First-principles data

LDA gives tetragonal NbN (niobium nitride) (#109) a bulk modulus B of 354 GPa. Experimentally, NbN (hexagonal epsilon-NbN, P63/mmc) has a bulk modulus of 360 GPa (powder, synchrotron XRD in diamond-anvil cell).

PET-MAD-S 1.6 (machine-learned potential) predicts that Al4PSb3 (Pmm2) has a ΔH_f of -0.34 eV per atom.

PBE+D3(BJ) gives orthorhombic W3MoS8 (#44) (applied [100]–[010] shear of +2.25%) an average distance from each atom to its closest neighbor of 2.403 Å, a min. Mo–1NN distance of 2.400 Å and a maximum distance from Mo to its first-shell neighbors of 2.406 Å.

MACE-MPA-0 (machine-learned potential) gives cubic V6NiSi (#200) an average volume per atom of 12.6 A^3/atom.

PET-MAD-S 1.6 (machine-learned potential) predicts that tetragonal LaCuOS (lanthanum copper oxysulfide) (#129) has a lowest optical phonon frequency at Γ (imaginary shown as negative) of 60.78 cm-1.

EAM (force field) predicts that orthorhombic TaMoCo4Ni2 (#38) (+1.6% (010) biaxial strain) has an average volume per atom of 12.1 A^3/atom.

PBEsol predicts that hexagonal Co6ZrSiGe5 (#183) (+1.5% (0001) biaxial strain) has an average volume per atom of 12.9 A^3/atom.

PBE predicts that Zn6SnSe7 (I4/mmm) has a density of 6.126 g/cm3, an average distance from each atom to its closest neighbor of 2.635 Å, a cell parameter a of 3.879 Å, a unit-cell edge length c of 38.33 Å and a mean Zn-site bond distance (CN = 6) of 2.735 Å.

PBE gives layered perovskite Sr2RuO4 (I4/mmm) (-1% uniaxial strain along [100]) a calculated bandgap energy of 0.00 eV.

PBE gives rhombohedral CePbGa2O6 (#155) (-2.25% uniaxial deformation along [0001]) a cell parameter a of 5.611 Å, a unit-cell edge length c of 13.16 Å, a density of 8.093 g/cm3, an average distance from each atom to its closest neighbor of 2.072 Å, a min. Ga–1NN distance of 1.979 Å and a maximum distance from Ga to its first-shell neighbors of 2.045 Å.

r2SCAN predicts that Pb3ZrHf2O9 (Cmmm) has an average volume per atom of 14.2 A^3/atom.

PBE gives rhombohedral Na3GdBr6 (#146) (-0.75% uniaxial deformation along [0001]) a cell parameter a of 7.480 Å, a unit-cell edge length c of 20.05 Å, a density of 3.619 g/cm3, an average distance from each atom to its closest neighbor of 2.884 Å, a min. Br–1NN distance of 2.840 Å and a maximum distance from Br to its first-shell neighbors of 3.107 Å.

PBE predicts that orthorhombic NaLuTi2O6 (#38) (remark: doubtful) has a m_e* of 1.90 m0.

LDA predicts that trigonal GaScN2 (#156) (keeping the GaAlN2 lattice) has a calculated minimum direct band gap of 3.018 eV.

PBE predicts that rhombohedral BaCaF4 (#166) (-1% (0001) biaxial strain) has a strain energy per atom of 1.339 meV/atom and an average in-plane stress (tensile positive) of -0.966 GPa.

PBEsol predicts that monoclinic LiNbO3 (lithium niobate) (#12) (-1.6% uniaxial deformation along [010]) has a calculated minimum direct band gap of 3.692 eV. Measurements on unstrained LiNbO3 (R3c) find a smallest direct gap of 4.12 eV (optical absorption).